First-principles data

formula  space group  case  method  remark  result  experimental value
tetragonal PbGe4Se5  I4/mmm  -  DFT-PBEsol  -  density ρ 6.402 g cm⁻³; mean nearest-neighbour (NN) spacing 2.718 angstrom; lattice parameter a 4.034 angstrom; unit-cell edge length c 28.46 angstrom; mean bond length between the Ge site and its 6 nearest neighbours 2.836 angstrom  -
Ba2ZnWO6  Fm-3m  +2.4% uniaxial strain along [110]  PET-MAD-S 1.6+D3(BJ) (machine-learned potential)  -  energy relative to the unstrained structure 3.905 meV atom⁻¹; uniaxial stress (tension positive) 3.859 GPa  -
rhombohedral ordered In0.5Ga0.5Se  R3m  +3.6% axial strain along [11-20] at fixed cross-section  DFT (LDA)  doubtful: the gap is so narrow that the bands may be crossed or inverted  calculated minimum direct energy gap 0.130 eV  -
CsCr2O6  Fd-3m  -  DFT (LDA)  -  magnetic moment per atom 0.07 Bohr magnetons per atom  -
trigonal ordered Sc0.5Al0.5N  P3m1  uniaxial strain ε = +1.2% along [11-20]  PET-OMAD-S+D3(BJ) (machine-learned potential)  -  energy relative to the unstrained structure 0.715 meV atom⁻¹; uniaxial stress (tension positive) 1.602 GPa  -
LaCrCo4  Immm  -  DFT-PBE  -  magnetic moment per atom 1.16 Bohr magnetons per atom  -
delta-niobium nitride  -  -  LDA+SOC  -  average DOS within approximately ±0.2 eV of the Fermi level 0.437 states/eV per atom; avg. Fermi velocity vF 8.896 10⁵ m/s  -
Ni6GeSi  P4/mmm  -2% biaxial strain in the (001) plane  PET-OMAD-S (machine-learned potential)  -  energy relative to the unstrained structure 9.345 meV atom⁻¹; mean biaxial stress (tension positive) -7.341 GPa  -
cubic SnIn2  Fm-3m  -  DFT-PBE  -  E_form 0.05 eV per atom  -
InGaZnO4  R3m  -  PET-MAD-S 1.6+D3(BJ) (machine-learned potential)  -  wavenumber of the lowest-lying optical phonon at the Brillouin zone centre (negative if imaginary) 90.47 cm^-1  -
MnZn  Pm-3m  -  DFT-PBEsol  -  average DOS within approximately ±0.2 eV of the Fermi level 0.536 states/eV per atom; avg. Fermi velocity vF 3.065 10⁵ m/s; near-EF spin polarization -56.26 %; largest atomic spin magnetic moment 2.716 Bohr magnetons  Mn0.50Zn0.50 (alloy, β1, CsCl type, Pm-3m): ordered moment 3.4 μB (for Mn, canted, total Mn moment, neutron diffraction)
Al2Ni  Immm  -  DFT-PBEsol  -  average volume per atom 13.2 Å³ per atom  -
NaCu3F7  C2/c  -4.5% biaxial strain in the (010) plane, other dimensions held  PET-OMat-S (machine-learned potential)  -  energy relative to the unstrained structure 30.01 meV atom⁻¹; mean biaxial stress (tension positive) -9.483 GPa  -
monoclinic Pb5Ge7  C2  -  DFT-r2SCAN  -  average volume per atom 26.0 Å³ per atom  -
orthorhombic HfCrTiN3  Imm2  -  SevenNet-0 (machine-learned potential)  -  bulk modulus 261 GPa  -
SbBP2  P3m1  -  PET-MAD-S 1.6 (machine-learned potential)  doubtful: it includes the strain energy of another functional's geometry  E_form 0.24 eV per atom  -
LaSbAl2O6  R32  -  DFT-PBEsol  -  CBM effective mass 0.29 m_0  -
orthorhombic CSiO4  F222  -  SevenNet-0+D3(BJ) (machine-learned potential)  -  wavenumber of the lowest-lying optical phonon at the Brillouin zone centre (negative if imaginary) -141.4 cm^-1  -
HfTiO4  P21/m  -  DFT-PBE  -  mean bond length between the Ti site and its 4 nearest neighbours 1.915 angstrom  -
Hf3S4Se2  -  2D form, +1% in-plane uniaxial strain perpendicular to the shortest lattice vector  DFT (LDA)  -  ionization potential 6.14 eV  -
tetragonal CuGaO2 (copper gallium oxide)  P4mm  -  LDA+U  -  average DOS within approximately ±0.2 eV of the Fermi level 0.303 states/eV per atom; avg. Fermi velocity vF 5.638 10⁵ m/s  -
hcp nickel  -  -  WC  -  average volume per atom 10.4 Å³ per atom  Ni (Fm-3m): volume 10.94 Å³/atom (293 K, diffraction)
trigonal Ga2AlP3  P3m1  -  DFT-r2SCAN  -  calculated minimum direct energy gap 2.368 eV  -
hexagonal NbCu  P-6m2  -  DFT (LDA)  -  density ρ 9.015 g cm⁻³; mean nearest-neighbour (NN) spacing 2.701 angstrom; lattice parameter a 2.701 angstrom; unit-cell edge length c 4.562 angstrom; mean bond length between the Nb site and its 12 nearest neighbours 2.732 angstrom  -
Mn5NiSnGe  Amm2  -1% uniaxial strain along [001]  DFT-r2SCAN  -  calculated VBM–CBM gap 0.00 eV  -
monoclinic ordered Si0.5Ge2.5N4  Pm  +1.5% biaxial strain parallel to (001)  DFT-r2SCAN  doubtful  directional harmonic mean hole mass ⟨1/mh*⟩⁻¹ 1.477 m_0  -
orthorhombic VW  Cmmm  -2% biaxial strain parallel to (001)  DFT-r2SCAN  doubtful: it includes the strain energy of another functional's geometry  energy relative to the unstrained structure 23.01 meV atom⁻¹  -
monoclinic Mg2TiB6  C2/m  -  MACE-MPA-0 (machine-learned potential)  -  G_VRH 150.5 GPa; VRH Young's modulus 360.3 GPa; isotropic Poisson ratio (VRH) 0.197; longitudinal sound velocity vl (polycrystalline) 11.03 km/s; transverse elastic wave velocity in the polycrystal 6.773 km/s; Debye temperature from elastic wave velocities 1067 K  -
Ga4PAs3  Amm2  -  DFT-PBEsol  -  CBM effective mass 0.05 m_0  GaP0.25As0.75 (alloy, F-43m): electron mass 0.15 m_e (5.7e+18 carriers per cm³, 300 K, n-type, reflectivity and Faraday rotation)
monoclinic Cu2CdSnO4  C2/m  +1.5% biaxial strain parallel to (001)  DFT-PBE  -  lattice parameter a 12.10 angstrom; unit cell dimension b 3.343 angstrom; unit-cell edge length c 5.925 angstrom; density ρ 5.980 g cm⁻³; mean nearest-neighbour (NN) spacing 1.959 angstrom; shortest bond length from Cu to its first coordination sphere 1.881 angstrom  -
rhombohedral TiSiC2  R3m  +2% biaxial strain parallel to (0001)  DFT-PBEsol  without LO-TO splitting  maximum zone-center phonon frequency (no LO-TO splitting) 739 cm^-1  -
hexagonal ordered Ta0.4Nb0.6C  P-6m2  -  DFT-PBE  doubtful: it includes the strain energy of another functional's geometry  E_form -0.22 eV per atom  -